DFT results

compound & symmetry & system & functional & computed band gap [eV] & measured \\
\hline
monoclinic cadmium dihydroxide & - & - & HSE & 3.45 & Cd(OH)2 (P-3m1): band gap 4.45 eV (nanostructure, 40 nm, optical absorption) \\
Mg$_3$MoO$_6$ & R$\bar{3}$, #148 & - & r²SCAN+U & 2.88 & - \\
Na$_2$PdS$_2$ & Cmc2$_1$, #36 & - & r²SCAN & 1.19 & - \\
γ-copper monobromide & - & - & r²SCAN & 0.90 & band gap 2.94 eV (298 K) \\
K$_2$BeTe$_2$ & Ibam, #72 & - & r²SCAN+rVV10 & 2.87 & - \\
HfGeTe$_4$ & Pmn2$_1$, #31 & start: HSE06 & GW (G₀W₀@HSE06) & 1.24 & HfGeTe4 (Cmc21): optical gap 0.6 eV (assuming an indirect gap, at room temperature, from a Tauc plot of absorption) \\
Cs2Br3Cl3 & Pmc21 & - & an optimally tuned hybrid with spin-orbit coupling & 5.20 & - \\
SrTeO$_3$ (strontium tellurite) & Ama2, #40 & - & BEEF-vdW & 2.07 & - \\